Calculated properties

Within revTPSS, C2 Hf1 N6 Nb7 (space group #25) is found to have a V/N of 11.1 Å³/atom.
Within PBEsol, Pb1 Si1 (space group #119) is found to have a V/N of 24.5 Å³/atom.
Within r2SCAN+rVV10, Cd1 S6 Sn5 (space group #6) (-1.5% (010) biaxial strain) is found to have a V/N of 23.2 Å³/atom.
Within LAK, As1 Ga1 In1 P1 (space group #115) (-0.75% (001) biaxial strain) is found to have a V/N of 25.1 Å³/atom.
Within LDA, GaAlSb2 (space group P-4m2) (+3% uniaxial strain along [110]) is found to have a V/N of 28.4 Å³/atom.
Au2In (space group P63/mmc) was studied in PBEsol, where its V/N equals 18.6 Å³/atom.
Within r2SCAN, ordered Al0.25In0.75P (space group #215) is found to have a V/N of 24.3 Å³/atom.
Pt2 S3 Tl1 (space group #164) (-0.75% (0001) biaxial strain) was studied in PBE, where its V/N equals 23.3 Å³/atom.
Within GFN1-xTB (tight binding), C3 Ge1 Si3 Sn1 (space group #25) (-3% uniaxial strain parallel to [100]) is found to have a V/N of 13.6 Å³/atom.
CdMnO2 (space group R-3m) was studied in MACE-MPA-0 (machine-learned potential) (remark: not the ground state), where its V/N equals 12.6 Å³/atom.
Ga3YN4 (space group P-43m) was studied in GFN1-xTB (tight binding), where its V/N equals 11.6 Å³/atom.
Within PBE+D3(BJ), Ag1 Lu1 Se1 Te1 (space group #160) is found to have a V/N of 24.8 Å³/atom.
high quartz (silica) (-1.2% uniaxial strain parallel to [1-100]) was studied in Vashishta (force field), where its V/N equals 13.2 Å³/atom. In the lab, unstrained SiO2 (P6222) shows a volume of 13.23 Å³/atom (diffraction).
Ba2 O9 Sr1 Ti3 (space group #99) was studied in PBE, where its V/N equals 13.0 Å³/atom.
Within PBEsol, tantalum carbide (space group #194) (starting from the wurtzite structure) is found to have a V/N of 12.9 Å³/atom. Experiment gives TaC (Fm-3m) a volume of 11.04 Å³/atom (diffraction).
ordered Mg0.375Zn0.625O (space group #6) (Pm atomic arrangement with 54% mixed pairs) was studied in PBEsol, where its V/N equals 11.9 Å³/atom.
AuNiSn2 (space group P-6m2) (-1.2% biaxial strain in the (0001) plane) was studied in MACE-MPA-0 (machine-learned potential), where its V/N equals 20.3 Å³/atom.
Cl1 N1 Pb2 (space group #115) was studied in PET-OMat-S (machine-learned potential), where its V/N equals 27.3 Å³/atom.
Within SevenNet-0 (machine-learned potential), ordered In0.25Ga0.75As (space group #38) (+4.5% (001) biaxial strain) is found to have a V/N of 26.2 Å³/atom.
Ba1 Pb1 Se6 Sn2 (space group #123) was studied in PBEsol, where its V/N equals 28.8 Å³/atom.
trogtalite (cobalt diselenide) was studied in PBE, where its V/N equals 16.5 Å³/atom. In the lab, it shows a volume of 16.76 Å³/atom (diffraction).
Ba4 Nb2 O9 (space group #176) (+1.6% (0001) biaxial strain) was studied in PBEsol, where its V/N equals 17.7 Å³/atom.
Cu1 I1 Lu1 N1 (space group #156) was studied in PBE, where its V/N equals 20.8 Å³/atom.
Cd1 Mn1 Te2 (space group #65) (+1% (100) biaxial strain) was studied in CHGNet 0.3.0 (machine-learned potential), where its V/N equals 27.2 Å³/atom.
anyuiite (Pb2Au) was studied in LDA, where its V/N equals 24.6 Å³/atom. Experiment gives it a volume of 25.13 Å³/atom (diffraction).
Within PET-OMat-S+D3(BJ) (machine-learned potential), ordered AlSe0.5S0.5 (space group #187) is found to have a V/N of 22.9 Å³/atom.
Within WC, Mn4Sn2CN (space group P-3m1) is found to have a V/N of 12.5 Å³/atom.
lead metastannate (space group #99) was studied in PET-MAD-S 1.6 (machine-learned potential), where its V/N equals 13.8 Å³/atom. In experiments on PbSnO3 (Fd-3m), the volume is 15.39 Å³/atom (diffraction).
Hf2 N4 Ta1 Zr1 (space group #65) was studied in PBEsol, where its V/N equals 11.2 Å³/atom.
Cd1 Se1 Te1 Zn1 (space group #156) (+1% (11-20) biaxial strain) was studied in Stillinger-Weber (force field), where its V/N equals 28.3 Å³/atom.
Within PBE+D3(BJ), Al1 In1 S3 (space group #8) is found to have a V/N of 20.7 Å³/atom.
As5 Ga3 In3 Sb1 (space group #8) (+2.25% uniaxial strain parallel to [010]) was studied in PBE, where its V/N equals 27.9 Å³/atom.